Computed values

[rVV10] CH7N7O4 (Pc): average volume per atom = 9.0 Å^3/atom [lab value: volume 9.59 Å³/atom (293 K, diffraction)]
[HSE06 hybrid DFT] ZnSnEu3Te5 (R3m), +3% equibiaxial strain in (0001): magnetic moment = 2.10 μB/atom
[r²SCAN+D3(BJ)] C12H12N2Te2 (P-1): conduction-band effective mass = 1.25 m_e
[SevenNet-l3i5 (machine-learned potential)] Al3InNb12 (Pmmm), -1.5% uniaxial strain parallel to [010]: average volume per atom = 17.9 Å^3/atom